| crystal | space group | case | method | result | measured |
|---|---|---|---|---|---|
| CoTi₂ | I4/mcm | spin-paired calculation | PBE | V/N 14.9 Å³/atom | CoTi2 (Fd-3m): volume 12.70 Å³/atom (diffraction) |
| Sr₂Sb₃ | I4/mmm | - | r2SCAN | E_f -0.85 eV atom⁻¹ | - |
| Nb₃CuSe₆ | P6̄2m | - | r2SCAN+rVV10 | V/N 21.1 Å³/atom | - |
| FeO₂ | P4₂/mnm | - | r2SCAN+U | crystallographic density Dx 4.81 g cm⁻³; formation energy ΔEcp relative to the most competing phases 144 meV per atom | - |
| PtC₂O₂Cl₂ | Cmcm | gap: HSE06, wavelength: 589, thickness: 500 | r2SCAN+D4 with independent particles and HSE06's gap, where absorption reaches 1 per μm | absorption onset (α = 1 μm⁻¹) 4.33 eV | - |
| PaNa₃F₈ | I4/mmm | - | r2SCAN | V/N 13.2 Å³/atom | volume 13.38 Å³/atom (100 K, diffraction) |
| NbTi₃H₆ | R3̄m | - | PBE | largest local moment 0.08 Bohr magnetons; μ_0M_s 0.07 T; Fermi-level spin polarization magnitude 13 %; energy of the lowest non-ferromagnetic order relative to the ferromagnetic state 0.0 meV per magnetic atom | - |
| SrZr(BO3)2 | R-3 | - | r2SCAN+rVV10 | bulk modulus 115 GPa | - |
| PbCd₃Cs₂ | Pmma | - | r2SCAN | crystallographic density Dx 5.93 g cm⁻³; formation energy ΔEcp relative to the most competing phases 72 meV per atom; cohesive energy Ec 1.38 eV atom⁻¹; electronic DOS g(EF) 0.38 per eV per atom | - |
| K2CrS2 | Cmc21 | - | PBE | V/N 26.3 Å³/atom | - |
| CeMgPt | P-62m | - | r2SCAN | magnetic moment per atom 0.40 Bohr magnetons per atom | - |
| delafossite AgInO2 | R-3m | ion: Ag, by: vacancy, directions: 1 | r2SCAN (on a learned potential's structures, which DFT didn't relax again where its forces were small, with any size correction from that potential's own relaxations) | silver vacancy migration energy 0.46 eV | - |